{"compound": "Tb2PbTe", "space_group": "I41/amd", "method": "HSE06", "remark": "4f levels left out", "calculated E_gap [eV]": 0.00}
{"compound": "PbMn2O6", "space_group": "P-31m", "method": "r²SCAN+U", "calculated E_gap [eV]": 1.18}
{"compound": "BaCaMgAs2", "space_group": "Cmc2_1, No. 36", "method": "DD-r²SCANH with spin-orbit coupling", "calculated E_gap [eV]": 1.49}
{"compound": "RaZr2O5", "space_group": "C2/m, No. 12", "method": "HSE06", "calculated E_gap [eV]": 4.58}
{"compound": "niobium monosulfide (NbS)", "space_group": "P-6m2, No. 187", "method": "r2SCAN", "calculated E_gap [eV]": 0.00}
{"compound": "LaCuGa2", "space_group": "Cmmm, No. 65", "method": "r2SCAN", "calculated E_gap [eV]": 0.00}
{"compound": "Bi2Ge2S5", "space_group": "P-3m1", "method": "HSE06", "calculated E_gap [eV]": 1.06}
{"compound": "GaSiO3", "space_group": "C2/c, No. 15", "method": "r2SCAN", "calculated E_gap [eV]": 4.66}
{"compound": "AgCdAlTe3", "space_group": "Cm, No. 8", "method": "DD-r²SCANH with spin-orbit coupling", "calculated E_gap [eV]": 1.46}
{"compound": "SnSi2Te6", "space_group": "C2/c, No. 15", "method": "HSE06", "calculated E_gap [eV]": 1.17}
{"compound": "NaCl·H2O", "space_group": "Pmma, No. 51", "method": "HSE06", "calculated E_gap [eV]": 6.46}
{"compound": "lithium metaarsenate (LiAsO3)", "space_group": "C2/c, No. 15", "method": "HSE06", "calculated E_gap [eV]": 5.31}
{"compound": "CsGaS3", "space_group": "P2_1/c, No. 14", "measured": "band gap 2.78 eV (powder, optical absorption edge)", "method": "DD-r²SCANH with spin-orbit coupling", "calculated E_gap [eV]": 4.73}
{"compound": "LaCCl", "space_group": "C2/m, No. 12", "method": "HSE06", "calculated E_gap [eV]": 0.00}
{"compound": "TaMoC", "space_group": "C2/m, No. 12", "method": "r2SCAN", "calculated E_gap [eV]": 0.00}
{"compound": "Ca2In2SeS4", "space_group": "P-3m1", "method": "HSE06+D3", "calculated E_gap [eV]": 1.20}
{"compound": "Mg5O2(AsO4)2", "space_group": "P-1, No. 2", "method": "r²SCAN+U", "calculated E_gap [eV]": 3.60}
{"compound": "YInS3", "space_group": "Cmc21", "method": "HSE06+D3", "calculated E_gap [eV]": 2.83}
{"compound": "Sr3Fe2MoO9", "space_group": "P-3c1, No. 165", "method": "r²SCAN+U", "calculated E_gap [eV]": 2.27}
{"compound": "Te2Se3Br", "space_group": "P-1, No. 2", "method": "HSE06", "calculated E_gap [eV]": 1.20}
{"compound": "CrRh3", "space_group": "Pm-3m", "method": "r2SCAN", "calculated E_gap [eV]": 0.00}
{"compound": "Rb5CuI4", "space_group": "I4/mmm, No. 139", "method": "HSE06", "calculated E_gap [eV]": 2.38}
{"compound": "TiTa2Mo", "space_group": "Immm", "method": "r2SCAN", "calculated E_gap [eV]": 0.00}
{"compound": "Ti3Mn", "space_group": "Fm-3m", "method": "r2SCAN", "calculated E_gap [eV]": 0.00}